compound & space group & functional & mean atomic volume [Å³/atom] & experimental value \\
\hline
CrSb₃S₈ & R-3m & r²SCAN+rVV10 & 22 & - \\
AuRbO & I4/mmm & optB88-vdW & 24 & - \\
ordered Ca₄Mg₂.₅Zn₀.₅ & Cmmm & r2SCAN & 32 & - \\
Ti₂PS₂ & R-3m & rVV10 & 18 & - \\
ScY₅As₃Te₃ & Cm & HSE06 & 26 & - \\
rock-salt SnTe & Fm-3m & PBEsol & 31 & volume = 31.45 Å³/atom (diffraction) \\
MgZr3 & Pmmn & LDA & 21 & - \\
Ba4Sr4Ca5 & I4/m & PBEsol & 50 & - \\